GW (G0W0 from r²SCAN) predicts that InScLa2O6 in #14 has a theoretical smallest direct gap of 5.455 eV. DD-RSH-CAM gives C6H2F4O2 in #14 (+1% (010) biaxial strain) a theoretical smallest direct gap of 6.640 eV. hybrid DFT (HSE06) predicts that KLiInAs in R3m has a theoretical smallest direct gap of 1.190 eV. hybrid DFT (HSE06) gives Rb4K8SbAsBi2 in #44 (under an applied pressure of 1 GPa) a theoretical smallest direct gap of 0.612 eV. DFT (PBEsol) predicts that Ca4Sb2S in I-42d (+1% biaxial strain in the (001) plane) has a theoretical smallest direct gap of 1.099 eV. vdW-DF3-opt1 predicts that gamma-GaSe has a theoretical smallest direct gap of 0.665 eV. In the lab, it shows a band gap of 2.0 eV. DFT (r2SCAN) predicts that CdSrRb2As2 in #115 has a theoretical smallest direct gap of 0.919 eV. HSE06+D3 predicts that C10H4O2Se4 in #2 (in the C10H4O2S4 lattice) has a theoretical smallest direct gap of 1.300 eV and a hole mass (harmonic mean over directions) of 1.986 m_e.